First-principles data

crystal; space group; case; measured; method; result
NiMoO3; R-3; -; -; DFT (PBEsol); formation energy -1.43 eV per atom
Y3SiN; #221; -; -; r2SCAN meta-GGA; "density of states within about 0.2 eV of the Fermi level 0.531 states/eV per atom; shear modulus (Hill average) 68.32 GPa; Young's modulus (Hill average) 167.2 GPa; elastic constant C11 213.1 GPa; elastic constant C12 44.92 GPa; elastic constant C44 59.44 GPa"
Nb2Mo5; C2/m; +3% biaxial strain in the (001) plane; -; HSE06 hybrid DFT; volume 16.6 Å³ per atom
C8H8ClNO6; #2; at 2 GPa; C8H8ClNO6 (P-1) at ambient pressure: volume 10.37 Å³/atom (223 K, diffraction); r2SCAN+D3(BJ); volume 8.9 Å³ per atom
TaMoN; #129; at 3 GPa; TaMoN (P4/nmm) at ambient pressure: a = 3.081, c = 7.8 Å (diffraction); r2SCAN meta-GGA; "lattice constant a 3.073 Å; lattice constant c 7.802 Å; density 13.12 g/cm³; mean distance to the nearest neighbour 2.190 Å; shortest distance from Mo to its first shell of neighbours 2.185 Å; longest distance from Mo to its first shell of neighbours 2.185 Å"
NpCuTe2; #14; -; -; LDA+SOC; calculated band gap 0.00 eV
La6P2SbAs3; #8; -; -; r2SCAN meta-GGA; volume 30.0 Å³ per atom
Hf3Te2; #139; (001) in-plane biaxial strain of +2.4%; -; r2SCAN+D3(BJ); strain normal to the (001) plane -1.503 %
TaTi2Se6; #12; -; -; rVV10; volume 23.2 Å³ per atom
Ni5FeCo4; #123; -; -; r2SCAN meta-GGA; "density of states within about 0.2 eV of the Fermi level 0.887 states/eV per atom; spin polarisation near the Fermi level -70.36 %; largest spin moment on one atom 3.104 μB"
Ba2OsBiO6; #148; -; -; DFT-LDA; net magnetic moment 0.28 μB per atom
Au2Pb; #225; -; Au2Pb (Fd-3m): volume 20.75 Å³/atom (diffraction); SCAN; volume 24.1 Å³ per atom